Computed values

PtSCl2 (No. 2), biaxially strained by +1.2% in the (100) plane; vdW-DF-C09; energy difference ΔE with respect to the unstrained lattice 0.796 meV per atom; half-trace of the in-plane stress tensor (compression negative) 0.521 GPa
SO2 (Aea2), at 1 GPa; PET-MAD-S 1.6+D3(BJ) (machine-learned potential); volume per atom 16.3 Å^3/atom [experiment: SO2 (Aea2) at ambient pressure: volume = 18.45 Å³/atom (143 K, diffraction)]
Pt4S6SeTe (No. 156); HSE06 (remark: doubtful); calculated Eg 0.31 eV
LaCoPtSi2 (No. 129), non-spin-polarized; LDA; density of states within about 0.2 eV of the Fermi energy 0.713 states/eV per atom; ΔE vs. the FM-initialized calculation 9.95 meV per Co atom
MgZn2InGaO6 (No. 6), biaxially strained by +0.5% in the (001) plane; PET-OMat-S (machine-learned potential); volume per atom 12.4 Å^3/atom
Ta2Re7 (No. 164); optB88-vdW; density of states within about 0.2 eV of the Fermi energy 0.801 states/eV per atom
FeCo4Ni8 (No. 12), 8 GPa; CHGNet 0.3.0 (machine-learned potential); volume per atom 10.4 Å^3/atom
Pd6SbTe2 (No. 107), +1% biaxial strain parallel to (001), zero out-of-plane strain; PBEsol; calculated Eg 0.00 eV
C4H16Cl6N2Pt (Immm), -0.8% uniaxial strain along [100]; mBEEF (remark: doubtful); reciprocal of the direction-averaged inverse hole effective mass 5.038 m0
Ba4SbBr5 (C2/m); SevenNet-l3i5 (machine-learned potential); volume per atom 42.8 Å^3/atom
Fe2Ru9Au (No. 123); rMS-RPBEl (remark: doubtful: it includes the strain energy of another functional's geometry); formation energy 0.22 eV per atom
C2H8N4O3 (P21/c), at 0.5 GPa; r2SCAN+D3(BJ); unit cell dimension a 8.877 angstrom; b lattice parameter 4.809 angstrom; unit cell dimension c 12.97 angstrom; density ρ 1.633 g/cm3; average distance from each atom to its closest neighbor 1.075 angstrom; minimum first-shell distance around H 0.979 angstrom